Relaxed structures from a DFT study of O on Te's site in Te (P3121)

They can include metastable forms and reference structures, such as a clean host or a free molecule. Learned potentials proposed many of the starting structures, and made any amorphous part.

A periodic cell (OTe53, charge +2), relaxed in r2SCAN+rVV10 with forces of up to 0.48 eV/Å left:
54
Lattice="-13.4167 0 0 -6.7084 -11.6192 0 -6.7084 3.8731 11.8911" pbc="T T T"
Te -14.059 -8.81 0.033
Te -7.318 -4.935 0.038
Te -5.128 -1.057 0.046
Te -13.343 -1.029 0.018
Te -18.386 -8.717 0.052
Te -11.841 -5.042 0.056
Te -16.243 -4.881 0.073
O -11.549 -0.575 0.7
Te -12.259 -7.753 2
Te -7.749 -7.738 1.976
Te -16.642 -7.644 2.045
Te -10.015 -3.967 2.006
Te -14.453 -3.854 2.044
Te -5.534 -3.822 2.013
Te -8.022 -0.006 2.029
Te -3.353 0.005 1.996
Te -9.508 -6.647 3.858
Te -5.164 0.993 3.928
Te -13.984 -6.691 3.968
Te -18.449 -6.599 3.955
Te -11.727 -2.929 4.001
Te -16.241 -2.801 3.982
Te -7.329 -2.825 3.964
Te -9.69 1.05 3.975
Te -14.303 1.269 4.35
Te -22.915 -8.861 5.91
Te -14.071 -8.867 5.931
Te -18.464 -8.675 6.027
Te -11.779 -4.999 5.973
Te -20.722 -4.916 5.976
Te -16.266 -4.898 5.98
Te -18.526 -1.104 5.956
Te -14.021 -0.951 6.055
Te -9.597 -1.003 6.057
Te -12.207 -7.851 7.845
Te -16.653 -0.07 7.889
Te -21.085 -7.742 7.991
Te -16.687 -7.684 7.981
Te -14.474 -3.851 7.956
Te -9.944 -3.895 7.984
Te -18.946 -3.848 7.96
Te -7.771 0.047 8.01
Te -12.141 0.053 7.957
Te -22.962 -6.679 9.817
Te -18.511 -6.681 9.915
Te -20.728 -2.823 9.914
Te -16.229 -2.81 9.895
Te -11.729 -2.809 9.939
Te -18.505 0.969 9.869
Te -13.832 -6.795 9.972
Te -14.055 1.054 9.972
Te -9.475 1.136 10.003
Te -16.438 2.689 11.776
Te -16.231 -4.935 11.887

A periodic cell (OTe53, charge -1, net moment 1 μB), relaxed in r2SCAN+rVV10 with forces of up to 0.19 eV/Å left:
54
Lattice="-13.4167 0 0 -6.7084 -11.6192 0 -6.7084 3.8731 11.8911" pbc="T T T"
Te -18.473 -8.783 0.003
Te -14.014 -8.819 0.016
Te -9.551 -8.837 0.012
Te -16.223 -4.871 0.021
Te -11.788 -4.89 0.028
Te -7.324 -4.931 0.022
Te -5.017 -1.082 0
Te -9.594 -1.028 0.055
Te -13.797 -0.831 0.273
O -12.984 0.117 1.894
Te -16.709 -7.747 1.987
Te -12.219 -7.746 1.986
Te -7.745 -7.741 1.963
Te -5.52 -3.862 2.001
Te -14.455 -3.839 2.017
Te -10.003 -3.835 2.014
Te -7.744 0.013 1.993
Te -3.155 -0.008 1.98
Te -13.835 0.86 3.639
Te -18.492 -6.753 3.936
Te -9.486 -6.752 3.935
Te -13.969 -6.71 3.947
Te -16.248 -2.81 3.944
Te -9.508 1.034 3.923
Te -4.948 1.03 3.944
Te -11.748 -2.831 3.97
Te -7.273 -2.829 3.96
Te -22.87 -8.891 5.91
Te -18.569 -8.901 5.892
Te -13.994 -8.807 5.947
Te -11.789 -4.918 5.949
Te -14.07 -0.95 5.922
Te -20.726 -4.937 5.964
Te -16.286 -4.936 5.958
Te -18.433 -1.026 5.968
Te -9.519 -1.007 5.97
Te -21.156 -7.773 7.931
Te -16.738 -7.79 7.892
Te -12.201 -7.734 7.913
Te -18.951 -3.866 7.946
Te -14.538 -3.871 7.933
Te -9.994 -3.857 7.944
Te -7.734 0.047 7.949
Te -16.664 0.04 7.957
Te -12.27 0.027 7.97
Te -18.428 -6.759 9.88
Te -22.918 -6.744 9.899
Te -13.982 -6.723 9.929
Te -20.706 -2.836 9.9
Te -16.252 -2.839 9.892
Te -11.761 -2.834 9.903
Te -18.489 1.096 9.943
Te -14.031 1.065 9.933
Te -9.459 1.114 9.934

A periodic cell (OTe53, charge -1, net moment 1 μB), relaxed in HSE06 with forces of up to 0.12 eV/Å left:
54
Lattice="-13.4167 0 0 -6.7084 -11.6192 0 -6.7084 3.8731 11.8911" pbc="T T T"
Te -9.494 -8.796 0.019
Te -16.201 -4.931 0.029
Te -7.271 -4.871 0.048
Te -11.768 -4.811 0.029
Te -9.528 -0.978 -0.001
Te -4.925 -1.042 0.017
Te -16.671 -7.751 1.963
Te -12.221 -7.731 1.976
Te -7.771 -7.719 1.976
Te -14.468 -3.855 2.005
Te -5.504 -3.862 2.01
Te -10.136 -3.698 2.027
Te -7.722 -0.006 1.951
Te -3.135 -0.013 2.011
O -12.641 -0.598 2.839
Te -18.404 -6.817 3.928
Te -13.931 -6.745 3.933
Te -9.471 -6.726 3.937
Te -11.904 -2.58 3.913
Te -13.649 0.635 3.869
Te -9.413 1.015 3.891
Te -4.909 0.993 3.924
Te -16.183 -2.876 3.979
Te -7.215 -2.849 3.958
Te -18.429 -8.911 5.886
Te -22.834 -8.809 5.897
Te -13.968 -8.823 5.92
Te -11.759 -4.769 5.88
Te -9.54 -1.01 5.902
Te -20.673 -4.899 5.955
Te -16.221 -4.947 5.971
Te -18.407 -0.997 5.977
Te -14.01 -1.027 6.069
Te -21.125 -7.774 7.906
Te -16.685 -7.812 7.905
Te -12.24 -7.816 7.883
Te -18.932 -3.866 7.933
Te -10.038 -3.817 7.889
Te -7.79 -0.014 7.905
Te -14.516 -3.922 7.963
Te -12.187 0.018 8.024
Te -16.724 0.057 7.988
Te -13.963 -6.881 9.874
Te -18.354 -6.793 9.879
Te -22.842 -6.743 9.85
Te -20.645 -2.859 9.884
Te -16.196 -2.877 9.914
Te -11.728 -2.865 9.897
Te -9.503 0.984 9.889
Te -18.518 1.107 9.896
Te -13.933 1.036 9.957
Te -20.698 2.746 11.794
Te -25.1 -4.897 11.872
Te -20.646 -4.909 11.882

A periodic cell (OTe53, charge -1, net moment 1 μB), relaxed in r2SCAN+rVV10 with forces of up to 0.18 eV/Å left:
54
Lattice="-13.4167 0 0 -6.7084 -11.6192 0 -6.7084 3.8731 11.8911" pbc="T T T"
Te -9.5 -8.819 0.015
Te -16.228 -4.966 0.026
Te -7.302 -4.917 0.047
Te -11.776 -4.847 0.028
Te -4.964 -1.079 0.01
Te -9.583 -1 0.009
Te -16.642 -7.75 1.97
Te -12.184 -7.726 1.974
Te -7.724 -7.731 1.988
Te -5.48 -3.858 2.014
Te -14.435 -3.842 1.995
Te -10.092 -3.696 2.018
Te -7.708 -0.004 1.956
Te -3.1 -0.005 2.001
O -12.589 -0.562 2.842
Te -18.42 -6.79 3.937
Te -13.931 -6.703 3.924
Te -9.472 -6.693 3.926
Te -11.907 -2.544 3.899
Te -13.651 0.673 3.858
Te -9.451 1.033 3.88
Te -4.915 1.022 3.921
Te -16.202 -2.85 3.965
Te -7.235 -2.821 3.961
Te -22.823 -8.856 5.872
Te -18.461 -8.94 5.898
Te -13.977 -8.848 5.921
Te -11.777 -4.801 5.864
Te -9.576 -1.044 5.904
Te -16.238 -4.979 5.963
Te -20.69 -4.929 5.956
Te -14.042 -1.071 6.05
Te -18.426 -1.031 5.978
Te -21.098 -7.771 7.904
Te -16.641 -7.797 7.917
Te -12.199 -7.809 7.89
Te -18.9 -3.862 7.938
Te -10.016 -3.825 7.891
Te -7.768 -0.012 7.905
Te -14.473 -3.917 7.951
Te -12.173 0.01 8.047
Te -16.689 0.068 7.985
Te -22.847 -6.721 9.85
Te -18.37 -6.763 9.882
Te -13.953 -6.837 9.903
Te -11.749 -2.864 9.908
Te -20.654 -2.825 9.885
Te -16.204 -2.842 9.895
Te -9.536 1.008 9.884
Te -18.526 1.137 9.897
Te -13.978 1.07 9.971
Te -20.689 2.733 11.828
Te -25.11 -4.963 11.887
Te -20.668 -4.937 11.884
